Q: What does DFT (LDA) give for S3SeSnV (Pm) (remark: doubtful: it relaxed to a cell whose proportions differ from the given one's by over 8%)?
A: The formation energy is -0.69 eV/atom.

Task: estimate the DFT (PBEsol) result for La6MoO12 (R-3).
Answer: formation energy -3.24 eV/atom

Task: estimate the hybrid DFT (HSE06) result for ordered Ba0.5Sr0.5AgSb0.25As0.75 (Cm).
Answer: formation energy -0.90 eV/atom

Q: What does DFT (r2SCAN) give for FeLa2MnO6 (R-3)?
A: The formation energy is -2.87 eV/atom.

Q: What does SevenNet-l3i5 (machine-learned potential) give for HfIr2Ta (Pm)?
A: The formation energy is -0.74 eV/atom.

Q: What does PET-OMat-S (machine-learned potential) give for AlHf4N4 (I4/m)?
A: The formation energy is -1.39 eV/atom.

Task: estimate the r²SCAN+SOC result for Pd3Sc2Zr (P4/mmm).
Answer: formation energy -0.81 eV/atom

Q: What does DFT (PBEsol) give for AlCo2Ti (P4/mmm)?
A: The formation energy is -0.57 eV/atom.
Measurements on AlCo2Ti (Fm-3m) find a formation enthalpy of -220 kJ/mol (powder, 298 K, high-temperature direct synthesis calorimetry).

Task: estimate the PET-OMat-S (machine-learned potential) result for ordered TiNiGe0.5Si0.5 (R3m).
Answer: formation energy -0.71 eV/atom

Q: What does DFT (r2SCAN) give for GeRb2Se4Zn (I-42m)?
A: The formation energy is -0.96 eV/atom.

Q: What does DFT (PBEsol) give for InLaMgSr (F-43m)?
A: The formation energy is -0.29 eV/atom.

Q: What does DFT (r2SCAN) give for BaI5La (C2/c)?
A: The formation energy is -2.05 eV/atom.

Q: What does DFT (r2SCAN) give for Ni5Ti (Cmmm)?
A: The formation energy is -0.26 eV/atom.

Q: What does LAK give for GaAl3As3Sb (Amm2)?
A: The formation energy is -0.44 eV/atom.

Q: What does SevenNet-0 (machine-learned potential) give for AlBSe4Zn (I-4)?
A: The formation energy is -0.51 eV/atom.

Task: estimate the SCAN+rVV10 result for BaIKO6Sr (R3) (remark: doubtful: it includes the strain energy of another functional's geometry).
Answer: formation energy -1.98 eV/atom

Q: What does DFT (r2SCAN) give for AgCNO (P21/m) (remark: doubtful: it includes the strain energy of another functional's geometry)?
A: The formation energy is -0.32 eV/atom.
In the lab, it shows a formation enthalpy of -88.3 kJ/mol (298.15 K).

Q: What does BEEF-vdW give for Ga2ZnZr (P4/mmm)?
A: The formation energy is -0.47 eV/atom.

Task: estimate the DFT (LDA) result for Au2PdSn (I-4m2) (remark: doubtful: it includes the strain energy of another functional's geometry).
Answer: formation energy -0.21 eV/atom

Q: What does AM05 give for Fe4ScTi (F-43m) (remark: doubtful)?
A: The formation energy is -0.29 eV/atom.

Q: What does DFT (PBEsol) give for AlMoPt6 (P4/mmm)?
A: The formation energy is -0.46 eV/atom.

Task: estimate the DFT (LDA) result for GaSc3Se3Te3 (Pm) (remark: doubtful: it includes the strain energy of another functional's geometry).
Answer: formation energy -1.15 eV/atom

Q: What does r²SCAN+SOC give for Zn3SiGe2P6 (C2)?
A: The formation energy is -0.29 eV/atom.

Q: What does hybrid DFT (HSE06) give for ordered YSc0.5Ga0.5N2 (Pmmm)?
A: The formation energy is -1.33 eV/atom.